Calculated properties

tetragonal TiCoIr2 (P4mm)
functional: PET-OMat-S (machine-learned potential)
remark: without LO-TO splitting
highest optical phonon frequency at Γ: 254 cm⁻¹

Be (P63/mmc)
functional: PET-OMAD-S (machine-learned potential)
remark: without LO-TO splitting
highest optical phonon frequency at Γ: 701 cm⁻¹

MoB (I41/amd)
functional: PET-OMAD-S (machine-learned potential)
remark: without LO-TO splitting
highest optical phonon frequency at Γ: 659 cm⁻¹

AlB2-type ZrB2 (P6/mmm), -2.4% biaxial strain in the (11-20) plane, other dimensions held
functional: DFT (PBEsol)
remark: without LO-TO splitting
highest optical phonon frequency at Γ: 858 cm⁻¹

cubic LiMgRhSn (F-43m)
functional: DFT-LDA
remark: without LO-TO splitting
highest optical phonon frequency at Γ: 377 cm⁻¹

rhombohedral In2PN (R3m)
functional: PET-OMAD-S (machine-learned potential)
remark: without LO-TO splitting
highest optical phonon frequency at Γ: 488 cm⁻¹

CsCl-type ScAg, +3% [001] uniaxial strain, lateral dimensions fixed
functional: PET-OMAD-S (machine-learned potential)
remark: without LO-TO splitting
highest optical phonon frequency at Γ: 162 cm⁻¹

BeTe (F-43m), +1.2% biaxial strain in the (110) plane
functional: DFT (PBEsol)
remark: without LO-TO splitting
highest optical phonon frequency at Γ: 467 cm⁻¹
experiment: BeTe (F-43m): highest zone-centre phonon 461 cm⁻¹ (film, Raman scattering)

AuCu3-type YSn3 (Pm-3m)
functional: PET-OMAD-S (machine-learned potential)
remark: without LO-TO splitting
highest optical phonon frequency at Γ: 151 cm⁻¹

orthorhombic PtCuAl (Imm2)
functional: PET-OMAD-S (machine-learned potential)
remark: without LO-TO splitting
highest optical phonon frequency at Γ: 281 cm⁻¹

Mo2CAl (P-6m2)
functional: SevenNet-l3i5 (machine-learned potential)
remark: without LO-TO splitting
highest optical phonon frequency at Γ: 537 cm⁻¹

delafossite LaCuO2 (R-3m)
functional: DFT (PBEsol)
remark: without LO-TO splitting
highest optical phonon frequency at Γ: 653 cm⁻¹
experiment: highest zone-centre phonon 652 cm⁻¹ (3-layer polytype, powder, Raman)

wurtzite zinc monoxide, ε_biax = +2.4% in the (0001) plane
functional: DFT (PBEsol)
remark: without LO-TO splitting
highest optical phonon frequency at Γ: 509 cm⁻¹
experiment: ZnO (P63mc): highest zone-centre phonon 552 cm⁻¹ (the silent B1 mode, at 10 K, by inelastic neutron scattering, on a single crystal)

Heusler HfCu2Al (Fm-3m)
functional: DFT (PBEsol)
remark: without LO-TO splitting
highest optical phonon frequency at Γ: 263 cm⁻¹

tetragonal ZrWN (P4/nmm)
functional: DFT (PBEsol)
remark: without LO-TO splitting
highest optical phonon frequency at Γ: 451 cm⁻¹

A15 Mo3Ge (Pm-3n)
functional: PET-OMAD-S (machine-learned potential)
remark: without LO-TO splitting
highest optical phonon frequency at Γ: 271 cm⁻¹

antiperovskite Ti3AlC
functional: DFT (PBE)
remark: without LO-TO splitting
highest optical phonon frequency at Γ: 682 cm⁻¹

AgSn3 (I4/mmm)
functional: PET-OMat-S (machine-learned potential)
remark: without LO-TO splitting
highest optical phonon frequency at Γ: 111 cm⁻¹

rhombohedral W3Nb2 (R-3m)
functional: r2SCAN meta-GGA
remark: without LO-TO splitting
highest optical phonon frequency at Γ: 248 cm⁻¹

trigonal ordered Mg0.5Cd0.5Se (P3m1)
functional: DFT (PBEsol)
remark: without LO-TO splitting
highest optical phonon frequency at Γ: 270 cm⁻¹

β-cristobalite SiO2 (I-42d)
functional: DFT (PBEsol)
remark: without LO-TO splitting
highest optical phonon frequency at Γ: 1111 cm⁻¹
experiment: SiO2 (P42/mnm): highest zone-centre phonon 966.2 cm⁻¹ (Raman)

cubic TiCu2Pt (Fm-3m)
functional: PET-OMAD-S (machine-learned potential)
remark: without LO-TO splitting
highest optical phonon frequency at Γ: 245 cm⁻¹

rock-salt titanium(III) nitride
functional: DFT (PBE)
remark: without LO-TO splitting
highest optical phonon frequency at Γ: 507 cm⁻¹

rutile GeO2 (P42/mnm), -1.2% biaxial strain in the (001) plane
functional: CHGNet 0.3.0 (machine-learned potential)
remark: without LO-TO splitting
highest optical phonon frequency at Γ: 811 cm⁻¹
experiment: unstrained GeO2 (rutile, P42/mnm): highest zone-centre phonon 870 cm⁻¹ (single crystal, B2g, Raman)